formula	symmetry	system	functional	remark	maximum zone-center phonon frequency (no LO-TO splitting) [cm-1]	experimental value
zinc(II) oxide	P3m1, no. 156	+2.4% biaxial (0001) strain at constant perpendicular cell length	PET-OMat-S (machine-learned potential)	without LO-TO splitting	494	ZnO (P63mc): highest zone-centre phonon 552 cm⁻¹ (the silent B1 mode, at 10 K, by inelastic neutron scattering, on a single crystal)
IrZn3	I4/mmm, no. 139	-	HSE06	without LO-TO splitting	205	-
ZnCd2MgSO3	Pm, no. 6	-	SevenNet-0 (machine-learned potential)	without LO-TO splitting	487	-
InCuAgSc	F-43m, no. 216	+2% biaxial (001) strain at constant perpendicular cell length	PET-OMat-S (machine-learned potential)	without LO-TO splitting	187	-
CaMgGa3	I-4m2	-	r2SCAN	without LO-TO splitting	265	-
h-boron nitride	-	-	GFN1-xTB (tight binding)	without LO-TO splitting	1254	highest zone-centre phonon 1366 cm⁻¹ (hexagonal, AA' stacking, Raman spectroscopy)
ilmenite sodium niobium oxide	-	-	PBEsol	without LO-TO splitting	778	-
Be2SSe	P-4m2	at 4.5 GPa	SOGGA	without LO-TO splitting	666	-
SnIn	P4/mmm, no. 123	+2% strain along [100], no Poisson relaxation	PBEsol	without LO-TO splitting	92	-
Al2AuAg3La2Mg2	C2, no. 5	-	PBEsol	without LO-TO splitting	283	-
V2NbS6	R-3, no. 148	-	rVV10	without LO-TO splitting	379	-
AlB2N3	Imm2, no. 44	ε_[010] = -0.5%, uniaxial	r2SCAN	without LO-TO splitting	959	-
AlMo	Fd-3m, no. 227	-	PET-OMAD-S (machine-learned potential)	without LO-TO splitting	349	-
TaHfSi	Ima2, no. 46	-	PET-OMat-S (machine-learned potential)	without LO-TO splitting	383	-
Pt5Co4	I4/mmm, no. 139	-	PBEsol	without LO-TO splitting	226	-
ordered Hg0.5Zn0.5Se0.75Te0.25	C2, no. 5	-	Stillinger-Weber (force field)	without LO-TO splitting	310	-
CaZn4S5	I-4m2	-	PET-OMAD-S (machine-learned potential)	without LO-TO splitting	375	-
IrV	Pmma, no. 51	-	r2SCAN	without LO-TO splitting	245	-
VTaTi2Ge2	P-4m2, no. 115	in the Ti2ZrVGe2 lattice	r2SCAN	without LO-TO splitting	292	-
ordered In0.5Ga0.5N	P3m1, no. 156	-	GFN1-xTB (tight binding)	without LO-TO splitting	466	-
GeSi11C2	R3m	-	SevenNet-0 (machine-learned potential)	without LO-TO splitting	674	-
scandium tantalate	C2/m, no. 12	-	r2SCAN+D3(BJ)-ATM	without LO-TO splitting	879	-
ordered Mg0.4Cd0.4Hg0.2Se0.2Te0.8	Cm, no. 8	-3% biaxial (010) strain at constant perpendicular cell length	r2SCAN	without LO-TO splitting	307	-
Hf2Nb2CN3	P4mm	-	PET-OMAD-S (machine-learned potential)	without LO-TO splitting	678	-
rubidium hexachloroplumbate	P-3m1, no. 164	in the Cs2PbCl6 lattice	HISS+SOC	without LO-TO splitting	292	-
AuLaOS	P4/nmm, no. 129	-	PET-OMAD-S (machine-learned potential)	without LO-TO splitting	397	-
NiCdOS	P4/nmm, no. 129	-	PBEsol	without LO-TO splitting	555	-
GaHg3Sr	I4mm, no. 107	in the SrZn3Ga lattice	MACE-MPA-0 (machine-learned potential)	without LO-TO splitting	264	-
Fe3PbGe2	P-6m2	on the lattice of Fe3Sn2Pb	HSE06	without LO-TO splitting	210	-
PbRaSO6	P312, no. 149	-	PET-MAD-S 1.6 (machine-learned potential)	without LO-TO splitting	692	-
In2NAs	R3m, no. 160	-	r2SCAN	without LO-TO splitting	486	-
Mg4LaCd	P4/mmm	-	HSE06	without LO-TO splitting	226	-